Calculated properties

r2SCAN meta-GGA run on NaBa₂Pt (R3̄m, rhombohedral) finished: ρ = 4.42 g/cm^3, energy above the convex hull of competing phases = 32 meV/atom, cohesive energy (E_coh) = 3.22 eV/atom, D(E_F) = 0.60 per eV per atom
r2SCAN meta-GGA run on ScTiN₂ (R3̄m, rhombohedral), V_N⁰ finished: energy to create a vacancy of the most electronegative constituent = 3.82 eV, net moment change per monovacancy (ΔM_vac) = 0.00 μB
r2SCAN meta-GGA run on Cu₃S₂ (P4̄2₁m, tetragonal) finished: ρ = 5.53 g/cm^3, energy above the convex hull of competing phases = -14 meV/atom, cohesive energy (E_coh) = 3.79 eV/atom, D(E_F) = 0.66 per eV per atom
r2SCAN meta-GGA run on NbSeCl (R3m, rhombohedral) finished: average volume per atom = 22.0 Å^3/atom
r2SCAN meta-GGA run on SrAg₂Sn₂ (I4/mmm, tetragonal) finished: highest Γ-point phonon frequency without LO–TO splitting = 169 cm^-1, lowest optical phonon frequency = 14 cm^-1, in-phase vibration frequency of Sr and its periodic replicas = 87 cm^-1
r2SCAN meta-GGA run on B20 RhGe finished: current spin polarization P (majority minus minority) = 0.0 %, min. plasma freq. over all directions = 1.69 eV, max. eigenvalue of the ω_p tensor = 1.69 eV, resistivity scaling figure of merit ρ_0 × λ = 61.3 10⁻¹⁶ Ω m², resistivity times electron mean free path along the axis where the product is smallest = 61.3 10⁻¹⁶ Ω m², product of bulk resistivity and mean free path along the least favourable axis = 61.3 10⁻¹⁶ Ω m²
DFT-LDA run on Pd₂Ga (Pnma, orthorhombic) finished: ΔE_f = -0.67 eV/atom [experiment: formation enthalpy = -193.2 kJ/mol (powder, direct synthesis calorimetry)]
r2SCAN+rVV10 run on SrSeO₃ (P2₁/m, monoclinic) finished: average volume per atom = 15.0 Å^3/atom [experiment: volume = 15.29 Å³/atom (295 K, diffraction)]
HSE06 hybrid DFT run on Cs3SbO4 (I-43m) finished: calculated energy band gap = 4.61 eV
HSE06+D3 run on orthorhombic CsAgCl₂ finished: calculated energy band gap = 3.81 eV [experiment: band gap = 4.17 eV (powder, UV-vis absorption)]
HSE06 hybrid DFT run on velikite (Cu₂HgSnS₄) finished: average volume per atom = 21.6 Å^3/atom
HSE06 hybrid DFT run on ZnCN₂ (P4₂/mmc, tetragonal) finished: calculated smallest direct gap = 4.17 eV, ρ = 3.32 g/cm^3, energy above the convex hull of competing phases = 48 meV/atom
HSE06 hybrid DFT run on Mg(IO₃)₂ (P2₁, monoclinic) finished: ΔE_f = -0.84 eV/atom
r2SCAN+rVV10, with polar phonons by Feynman's polaron run on In₂TeSe₂ (I4₁md, tetragonal) finished: effective mass of the large electron polaron = 0.214 m₀, large-polaron mass m_pol (holes) = 1.871 m₀
r2SCAN+rVV10 run on Cs₂WS₄ (P3m1, trigonal) finished: calculated energy band gap = 2.21 eV
r2SCAN meta-GGA run on Zr₂TiTe (I4̄, tetragonal) finished: average volume per atom = 21.6 Å^3/atom
DFT (PBEsol) run on HfCd (P4/nmm, tetragonal) finished: electron-phonon resistivity at 300 K = 22.7 uOhm cm
r2SCAN meta-GGA run on DyGa₃ (Pm3̄m, cubic) (remark: 4f moments left out) finished: magnetic moment = 0.00 Bohr magnetons per atom
DD-r2SCANH with spin-orbit coupling run on KGeIF₂ (P2₁/m, monoclinic) finished: minimum direct energy gap less the fundamental gap with the dielectric-dependent hybrid DD-r²SCANH = 0.02 eV
DFT (PBEsol) run on Cs₃SrCl₅ (Cm, monoclinic) finished: ΔE_f = -2.15 eV/atom
r2SCAN+D4 run on DySCl (Pmmn, orthorhombic) (remark: without LO-TO splitting) finished: ω_max(Γ) = 314 cm^-1
harmonic phonons (r2SCAN+U, with PBEsol+U's Born charges) run on FeO (C2/c, monoclinic) finished: lowest optical phonon frequency at Γ from r2SCAN+U (negative if imaginary) = 138 cm^-1, ω_max(Γ) (r2SCAN+U, no LO-TO splitting) = 521 cm^-1, wavenumber of the softest cell-doubling mode from r²SCAN+U (negative when imaginary) = 95 cm^-1, r2SCAN+U most negative phonon frequency (0 if no imaginary modes) = 0 cm^-1, upper limit of the r²SCAN+U phonon spectrum = 576 cm^-1, mean phonon wavenumber at the r²SCAN+U level = 286 cm^-1 [experiment: FeO (rock salt, Fm-3m): highest zone-centre phonon = 320 cm⁻¹ (inelastic neutron scattering)]
r2SCAN meta-GGA run on Li4Mg2AlSi (P-4m2) finished: ρ = 1.59 g/cm^3, energy above the convex hull of competing phases = 38 meV/atom, cohesive energy (E_coh) = 2.42 eV/atom, D(E_F) = 0.18 per eV per atom
r2SCAN meta-GGA run on YVB4 (Cmmm) finished: ΔE_f = -0.76 eV/atom
linear response in PBEsol run on A15 Nb₃Si (Pm3̄n, cubic) finished: electron-phonon coupling strength = 1.47
r2SCAN meta-GGA run on glaserite-type K₃ScV₂O₈ finished: ΔE_f = -2.80 eV/atom
DFT (PBE) run on CaAg₂Sn₂Te₄ (R3̄m, rhombohedral) finished: ρ = 6.07 g/cm^3, energy above the convex hull of competing phases = 26 meV/atom, cohesive energy (E_coh) = 3.04 eV/atom
DFT (PBEsol) run on LiMgAg (I4mm, tetragonal), wavelength: 350, thickness: 10 finished: smallest eigenvalue of the plasma frequency tensor = 7.50 eV, intermediate principal plasma energy normalized to the largest = 0.95, 350 nm reflectivity = 70 %, localised surface plasmon Q factor (−ε_1/ε_2) for 350 nm light = 1.64, lightness index L* = 90, colour coordinate a* = 2
isotropic Eliashberg theory in r2SCAN run on Sr₂Rh₂Ir₃B₄ (Fmmm, orthorhombic) finished: superconducting T_c within the isotropic approximation to Eliashberg theory = 0.0 K
r2SCAN, from the Fermi surface run on Fe₂N (P1̄, triclinic) finished: mean intraband plasma frequency = 2.13 eV
r2SCAN, quasi-harmonic to first order run on MoZn₉ (P3̄m1, trigonal) finished: α_V/3 at 300 K (r2SCAN) = 17.9 ppm/°C, linear thermal expansivity α averaged from 300 K to 1000 K using the r2SCAN meta-GGA = 18.5 ppm/°C, thermodynamic Gruneisen parameter γ_th at T = 300 K from the r2SCAN meta-GGA = 2.10, thermal pressure coefficient αK_T at 300 K calculated with r²SCAN = 5.87 MPa/K
DFT (PBEsol) run on ZrTc2 (Fd-3m) finished: ΔE_f = -0.28 eV/atom